Calculated properties

According to r2SCAN+rVV10, CsTlSb2O4 (space group C2) has a heat of formation of -1.43 eV per atom.
According to r²SCAN, cubic Th3InN (space group Pm-3m) has a heat of formation of -0.84 eV per atom.
At the r2SCAN+rVV10 level, orthorhombic ordered Cs0.5Rb0.5Cl (space group Pmma) shows a heat of formation of -2.30 eV per atom.
At the r²SCAN level, trigonal AgPbSeBr (space group P3m1) shows a heat of formation of -0.57 eV per atom.
According to r²SCAN, cubic NiSb2 (space group Pa-3) has a heat of formation of -0.15 eV per atom. Experiment gives NiSb2 (ε, Pnnm) a formation enthalpy of -74.1 kJ/mol.
According to r²SCAN, triclinic CsGaSeBr2 (space group P-1) has a heat of formation of -1.34 eV per atom.
At the PBE0 level, TeO2 (space group Fdd2) shows a heat of formation of -0.93 eV per atom. In the lab, TeO2 (P41212) shows a formation enthalpy of -77.1 kcal/mol (298 K).
According to GGA-PBEsol, cubic CaScPt2 (space group Fm-3m) has a heat of formation of -0.96 eV per atom.
At the r²SCAN level, calcium oxyapatite (Ca10O(PO4)6) shows a heat of formation of -3.14 eV per atom.
According to r²SCAN, KNbO3 (space group R3) has a heat of formation of -2.72 eV per atom. Experiment gives KNbO3 (orthorhombic perovskite, Amm2) a formation enthalpy of -1336 kJ/mol (powder, 298 K, oxide melt solution calorimetry with thermochemical cycle).
According to r2SCAN+rVV10, La3Y (space group Pm-3m) has a heat of formation of 0.03 eV per atom.
At the r²SCAN level, rhombohedral K2TlAgF6 (space group R3) shows a heat of formation of -2.26 eV per atom.
At the r²SCAN level, tetragonal CaAuN (space group P4_2/mmc) shows a heat of formation of -0.47 eV per atom.
According to r2SCAN+rVV10, orthorhombic CsAgTe (space group Pmma) has a heat of formation of -0.73 eV per atom.
According to r²SCAN, Na3Pb2La3Se8 (space group C222) has a heat of formation of -1.68 eV per atom.
According to r2SCAN+D4, tetragonal ordered Ga0.5Al0.5F2 (space group P4/mmm) has a heat of formation of -3.08 eV per atom.